GGA-PBEsol run on Hg₂SiGeP₄ (I-4, #82) finished: volume = 21 Å^3/atom
PET-OMat-S (machine-learned potential) run on intermetallic CoNi₄Al₅ (P4/mmm, #123) finished: volume = 12 Å^3/atom
GGA-PBEsol run on BaSrAu₂P₂ (barium strontium gold phosphide) (Imm2, #44) finished: volume = 24 Å^3/atom
r²SCAN run on Ba2Ga3Si (P6/mmm), -2% biaxial strain in the (11-20) plane finished: volume = 27 Å^3/atom
r²SCAN run on Ca₂CuN₂ (calcium copper nitride) (I4/mmm, #139) finished: volume = 15 Å^3/atom
r²SCAN run on YLuAgO₂ (yttrium lutetium silver oxide) (I4mm, #107) finished: volume = 18 Å^3/atom
MS-PBEl run on intermetallic PdGa (Pm-3m, #221) finished: volume = 15 Å^3/atom [expt.: PdGa (P213): volume 14.68 Å³/atom (295 K, diffraction)]
SOGGA run on intermetallic CaAgYZn (P4mm, #99) finished: volume = 23 Å^3/atom
GGA-PBEsol run on RbNaTeCl6 (P312) finished: volume = 33 Å^3/atom
rVV10 run on Zr₃S₄Te₂ (P-3m1, #164) finished: volume = 26 Å^3/atom
HISS run on Mg₃Hg₃S₄Te₂ (P3m1, #156) finished: volume = 27 Å^3/atom
PET-OMAD-S (machine-learned potential) run on ordered Ga₀.₅Al₀.₅P (P-4m2, #115), biaxially strained by +1% in the (001) plane finished: volume = 20 Å^3/atom
r2SCAN+rVV10 run on intermetallic SrHfPt₂ (P4/mmm, #123) finished: volume = 21 Å^3/atom
PET-OMAD-S (machine-learned potential) run on YGe₃ (yttrium germanide) (Pm-3m, #221) finished: volume = 19 Å^3/atom
r²SCAN run on Hf₂Zr₃VN₆ (hafnium zirconium vanadium nitride) (P-62m, #189) finished: volume = 11 Å^3/atom
SCAN+rVV10 run on intermetallic CoSnPb (Ima2, #46) finished: volume = 19 Å^3/atom
HSE run on intermetallic TiTaMg₂ (P4/mmm, #123) (remark: doubtful) finished: volume = 19 Å^3/atom
GGA-PBEsol run on KNaSe₆At₂ (R3, #146) finished: volume = 38 Å^3/atom
LDA run on intermetallic PdSn₂ (Fm-3m, #225) finished: volume = 22 Å^3/atom [expt.: PdSn2 (I41/acd): volume 21.37 Å³/atom (diffraction)]
GGA-PBEsol run on NbAlN₂ (niobium aluminum nitride) (I4₁/amd, #141) finished: volume = 10 Å^3/atom
HSE06+D3(BJ) run on BiAlSe₃ (bismuth aluminum selenide) (R3m, #160) finished: volume = 23 Å^3/atom
r²SCAN run on Ba2Sb2O5 (P21/c) finished: volume = 18 Å^3/atom
GGA-PBEsol run on intermetallic HfZr₅AuSn (Pmm2, #25) finished: volume = 21 Å^3/atom
r2SCAN+D3(BJ)-ATM+SOC run on intermetallic MgYAu₂Cd₂ (P-3m1, #164) finished: volume = 21 Å^3/atom